{"formula": "ordered SnS1.5Se0.5", "sg": "C2/m, No. 12", "xc": "DFT-LDA", "volume [Å³ per atom]": 22}
{"formula": "FeCoNi", "sg": "Imm2, No. 44", "xc": "EAM (force field)", "volume [Å³ per atom]": 11}
{"formula": "Ge2SeTe", "sg": "P21/m", "xc": "rev-vdW-DF2", "volume [Å³ per atom]": 26}
{"formula": "ordered ZnS0.8Te0.2", "sg": "I-4m2, No. 119", "xc": "PET-OMat-S (machine-learned potential)", "volume [Å³ per atom]": 22}
{"formula": "2H-silicon carbide", "sg": "P63mc, No. 186", "xc": "Tersoff (force field)", "volume [Å³ per atom]": 10, "measured": "volume 10.34 Å³/atom (diffraction)"}
{"formula": "Ag", "sg": "Fm-3m", "xc": "PET-MAD-S 1.6 (machine-learned potential)", "volume [Å³ per atom]": 17, "measured": "volume 17.06 Å³/atom (diffraction)"}
{"formula": "dicalcium nitride", "sg": "R-3m, No. 166", "xc": "CHGNet 0.3.0 (machine-learned potential)", "remark": "doubtful: it relaxed to a cell whose proportions differ from the given one's by over 8%", "volume [Å³ per atom]": 27, "measured": "volume 24.02 Å³/atom (298 K, diffraction)"}
{"formula": "NbS2", "sg": "P42/mnm", "xc": "SevenNet-0 (machine-learned potential)", "volume [Å³ per atom]": 21}
{"formula": "ordered Al0.75Ga0.25As0.75Sb0.25", "sg": "Pm, No. 6", "xc": "GFN1-xTB (tight binding)", "volume [Å³ per atom]": 23}
{"formula": "ordered W0.5Mo0.5Te2", "sg": "P-6m2, No. 187", "xc": "rVV10", "volume [Å³ per atom]": 27}
{"formula": "ordered GaSc1.5Al0.5BN4", "sg": "C2, No. 5", "xc": "MACE-MPA-0 (machine-learned potential)", "remark": "doubtful: it relaxed to a cell whose proportions differ from the given one's by over 8%", "volume [Å³ per atom]": 11}
{"formula": "CoIr2Ni5Si8", "sg": "Pm", "xc": "MACE-MPA-0 (machine-learned potential)", "volume [Å³ per atom]": 13}